Calculated properties

Compound; Space group; Case; Functional; Remark; Result; experimental value
Sr7Pd2Ag2; No. 44; neutral silver monovacancy (V(Ag)) (8-fold site), 33-atom supercell, referenced to the pure elements; r2SCAN+SOC; doubtful: it includes the strain energy of another functional's geometry; E_f 0.65 eV; -
Ba2IrO4; No. 139; potassium at the barium position (K(Ba)), 1 out of 10; r²SCAN; -; mean density of states in a window of roughly ±0.4 eV centred on EF 0.484 states/eV per atom; -
Hf3Se4Te2; No. 12; nanosheet, layer number N = 1; r2SCAN+D3(BJ); -; cleavage energy Ecl 0.32 J m-2; -
Al2VO5; Cmcm; (001) surface, 9.6 Å film; N12; doubtful: it includes the strain energy of another functional's geometry; specific surface energy 0.83 J m-2; -
Ca2LaZn2Ga2(11-20); No. 166; 4.4 Å thick film; r²SCAN; -; "average nearest-neighbour interatomic distance 2.734 angstrom; vertical distance between the film's topmost and bottommost nuclei 2.154 angstrom; closest atom–atom distance 2.480 angstrom"; -
Y8CSe3S4; No. 166; lanthanum at the yttrium position (La(Y)) (next to 3 S and 3 Se), 1 out of 16; HSE; -; substitutional energy -0.07 eV; -
B19 WIr(110); No. 51; 10.5 Å thick film; vdW-DF3-opt1; -; work function 4.81 eV; -
Ba4Mg5Y(110); No. 123; 5.8 Å thick film; HSE; -; work function 2.50 eV; -
PZO; No. 167; -; GGA-PBEsol; -; median optical transition energy 5.913 eV; -
TiTa4Mn5; No. 123; -; GGA-PBEsol; -; K0 244 GPa; -
V5Ni; No. 65; -; GGA-PBEsol; -; lowest optical phonon frequency at Γ (imaginary shown as negative) 146.5 cm^-1; -
Sc4PdGa3(110); No. 123; 9.4 Å thick film; HSE; -; calculated VBM–CBM gap 0.00 eV; -
Bi3InSe6; Cmc21; Sn substituting for In, 1 in 4; optB88-vdW; doubtful: it includes the strain energy of another functional's geometry; substitutional energy 0.73 eV; -
Na3Mn2SbO6; No. 12; neutral manganese monovacancy (V(Mn)), 48-atom supercell; HSE; -; "calculated max. energy gap near EF 2.212 eV; calculated HOMO-LUMO gap 2.212 eV; total spin magnetic moment of the cell 3 Bohr magnetons; maximum atom-resolved spin moment 4.439 Bohr magnetons"; -
LaRhGa3; I4mm; (100) surface, 8.6 Å film; DFT-LDA; doubtful: it includes the strain energy of another functional's geometry; specific surface energy 1.34 J m-2; -
cadmium orthostannate; No. 12; -; GGA-PBEsol; -; electron band mass 0.22 m_e; Cd2SnO4 (alloy, Fd-3m): electron mass 0.33 m_e (film, conductivity)
HfTa2Mn3; -; film with its surfaces parallel to the (110) planes, thickness ≈ 9 Å, Re substituted for the outermost Mn; HSE; -; mean density of states in a window of roughly ±0.2 eV centred on EF 0.515 states/eV per atom; -
Si2Te; No. 63; nanosheet, 2L; rVV10; -; work function 4.11 eV; -
MgCoCrS4; Imma; -; WC; -; maximum atom-resolved spin moment 2.824 Bohr magnetons; -
ZrPt3Al2; No. 194; nickel at the aluminum position (Ni(Al)), 1 out of 12; GGA-PBEsol; doubtful; substitutional energy 1.43 eV; -
Sc2Fe2CSn2; C2/m; (010) surface, 5.1 Å film; GGA-PBEsol; -; "mean density of states in a window of roughly ±0.2 eV centred on EF 0.753 states/eV per atom; DOS spin polarization near EF -21.12 %; maximum atom-resolved spin moment 1.358 Bohr magnetons"; -
Pb6SSe4Te; No. 1; neutral lithium interstitial (Li(i)), 36-atom supercell, referenced to the pure elements; GGA-PBEsol; doubtful; E_f -0.73 eV; -
Fe11CoB4; No. 6; -; r²SCAN; -; "D_calc 7.522 g/cm³; average nearest-neighbour interatomic distance 2.095 angstrom; length of lattice vector a 4.338 angstrom; lattice constant b 6.687 angstrom; cell parameter along the c axis 5.454 angstrom; β (conventional cell) 90.82 degrees"; -
germanium diselenide; No. 43; tungsten at the germanium position (W(Ge)) (site 1 of 2), 1 out of 12; GGA-PBEsol; -; substitutional energy 1.25 eV; -